When La2PdO4 (I4/mmm) is measured, a = 4.055, c = 12.62 Å (diffraction). Calculations on Nd2CuO4-type La2PdO4 with r²SCAN yield a lattice constant a of 4.065 Å and a c lattice constant of 12.583 Å.
In the lab, TiRu (Pm-3m) shows a = 3.06 Å. With r²SCAN, we obtain for B2 TiRu in Pm-3m a lattice constant a of 3.066 Å.
Calculations on zinc blende AlN with Yb on 4.17% of the cation sites (stress-free, one quasi-random Al46Yb2N48 cell) with DFT-LDA (remark: not checked against measurements) yield an a of 4.373 Å.
With r²SCAN, we obtain for Zr5CSb3 in P63/mcm a lattice constant a of 8.406 Å and a c lattice constant of 5.872 Å.
With r²SCAN+rVV10, we obtain for wurtzite AlN with Zn on 6.25% of the cation sites and compensating vacancies on 2.08% of the N sites (zero pressure, one Al45Zn3N47 SQS) (remark: not checked against measurements) an a of 3.121 Å and a c-axis lattice constant of 4.993 Å.
With GGA-PBEsol, we obtain for Zn/Si co-substituted wurtzite AlN with cation-site fractions of 8.33% Zn and 8.33% Si ((0001) film, in-plane biaxial strain +2%, a single quasi-random Al40Zn4Si4N48 configuration) (remark: not checked against measurements) an a of 3.171 Å and a c-axis lattice constant of 4.933 Å.
Calculations on a zb-Al0.67Sc0.33N supercell whose cation sublattice is 8.33% magnesium and whose anion sublattice is 8.33% oxygen (zero pressure, one Al28Sc16Mg4N44O4 SQS) with GGA-PBEsol (remark: not checked against measurements) yield an a of 4.552 Å.
With DFT-LDA, we obtain for AlN, layered hexagonal, buckling suppressed by constraint, Gd dopant on 33.3% of cation sites (in-plane lattice fixed to that of wurtzite (0001) at +2% biaxial strain, one Al32Gd16N48 special quasirandom structure) (remark: not checked against measurements) an a of 3.393 Å and a c-axis lattice constant of 4.769 Å.